When Ge-I is calculated with PBE+D3(BJ) (remark: doubtful), the density of states within about 0.2 eV of the Fermi level is 0.020 states/eV per atom.
When SiO₂ (No. 181) (-3.6% (112̄0) biaxial strain, out-of-plane dimension fixed) is calculated with DFT-PBEsol, the energy relative to the unstrained cell is 35.77 meV/atom and the mean in-plane stress, positive in tension is -12.15 GPa.
We ran DFT-PBEsol on NbFe6Ge6 (P6/mmm) and found that its magnetic moment is 0.86 μB per atom.
We ran DFT-PBEsol on HfScB₂ (No. 26) (cell parameters taken from HfTiB₂) and found that its calculated band gap is 0.00 eV.
We ran MACE-MPA-0 (machine-learned potential) on WNbCo₄ (No. 216) and found that its volume is 12.4 Å³ per atom.
We ran DFT-PBE on NaAuTe (No. 194) (+1% [0001] uniaxial strain) and found that its lattice constant a is 4.698 Å, its lattice constant c is 8.773 Å, its density is 6.883 g/cm³, its mean distance to the nearest neighbour is 2.971 Å, its shortest distance from Au to its first shell of neighbours is 2.712 Å and its longest distance from Au to its first shell of neighbours is 2.712 Å. Experimentally, unstrained NaAuTe (P63/mmc) has a = 4.567, c = 8.483 Å (diffraction).
We ran DFT-PBEsol on rocksalt NaH (+2.4% [001] uniaxial strain) and found that its energy relative to the unstrained cell is 0.894 meV/atom and its uniaxial stress, positive in tension is 0.928 GPa.
When ordered Sc₀.₅Al₀.₅N (No. 187) (cell parameters taken from InAlN₂) is calculated with MACE-MPA-0 (machine-learned potential), the lowest optical phonon at the zone centre (negative if imaginary) is -236.0 cm⁻¹.
We ran DFT-r2SCAN on HfRhGe (P-62m) (+1% uniaxial strain along [0001]) and found that its volume is 16.3 Å³ per atom.
We ran DFT-PBEsol on Ti₂CN (No. 123) (pressurized to 4 GPa) and found that its density of states within about 0.2 eV of the Fermi level is 0.304 states/eV per atom and its mean Fermi velocity is 6.143 10⁵ m/s.
When rocksalt LaN (+4.5% shear deformation between [110] and [001]) is calculated with DFT (LDA), the energy relative to the unstrained cell is 8.465 meV/atom and the shear stress is 3.353 GPa.
We ran DFT (LDA) on In₂Te₅ (No. 87) and found that its volume is 32.8 Å³ per atom. In experiments on In2Te5 (C2/c), the volume is 35.19 Å³/atom (diffraction).
We ran PBE0 on Na₃AgO₃ (No. 136) (cell parameters taken from Na₃CuO₃) and found that its calculated band gap is 3.83 eV.
We ran rVV10 on ordered Ge₀.₃Si₀.₇ (No. 44) and found that its calculated band gap is 0.53 eV. In the lab, Ge0.3Si0.7 (alloy, amorphous) shows an optical gap of 1.55 eV (film, hydrogenated (a-Si1-xGex:H), glow discharge).
When body-centered cubic K is calculated with optB88-vdW, the density of states within about 0.2 eV of the Fermi level is 0.749 states/eV per atom, the mean Fermi velocity is 8.224 10⁵ m/s, the shear modulus (Hill average) is 1.11 GPa, the Young's modulus (Hill average) is 3.09 GPa, the elastic constant C11 is 4.97 GPa and the elastic constant C12 is 4.47 GPa. In the lab, it shows a shear modulus of 1.3 GPa (bcc), a Young's modulus of 3.5 GPa, a C11 of 3.7 GPa (bcc, single crystal, 298 K) and a C12 of 3.1 GPa (cubic, single crystal, 298 K, adiabatic).
We ran HSE06@PBE on CsLuSeTe (No. 25) and found that its calculated smallest direct gap is 2.252 eV.
We ran DFT-PBEsol on ordered W₀.₈₇₅Mo₀.₁₂₅ (No. 115) (-2% [110] uniaxial strain) and found that its energy relative to the unstrained cell is 6.724 meV/atom and its uniaxial stress, positive in tension is -6.583 GPa.
We ran optB88-vdW on SnSi3C4 (P3m1) and found that its volume is 12.2 Å³ per atom.
When Pb₂ZrSnO₆ (No. 123) is calculated with DFT-PBE, the electron effective mass is 0.30 electron masses.
When ordered TiGa₀.₅Al₀.₅ (No. 123) (+2.25% (001) biaxial strain, out-of-plane dimension fixed) is calculated with MACE-MPA-0 (machine-learned potential), the lowest optical phonon at the zone centre (negative if imaginary) is 132.9 cm⁻¹.
We ran DFT-r2SCAN on HfSnS₃O (No. 8) (+2.4% [010] uniaxial strain) and found that its lattice constant a is 8.097 Å, its lattice constant b is 8.681 Å, its lattice constant c is 7.250 Å, its density is 5.354 g/cm³, its mean distance to the nearest neighbour is 2.240 Å and its shortest distance from Hf to its first shell of neighbours is 1.917 Å.
We ran DFT-r2SCAN on Ca₂Sb (No. 139) (cell parameters taken from La₂Sb) (remark: doubtful: the gap is so narrow that the bands may be crossed or inverted) and found that its calculated smallest direct gap is 0.082 eV.
We ran DFT-PBE on chalcostibite CuSbS₂ (ε_biax = -0.8% in the (001) plane) and found that its volume is 21.1 Å³ per atom. When unstrained CuSbS2 (Pnma) is measured, the volume is 20.69 Å³/atom (diffraction).
When NbNi₄Sn (No. 216) (cell parameters taken from ZrNi₄Sn) is calculated with WC (remark: doubtful: the smearing may have much effect on the result), the magnetic moment is 0.00 μB per atom.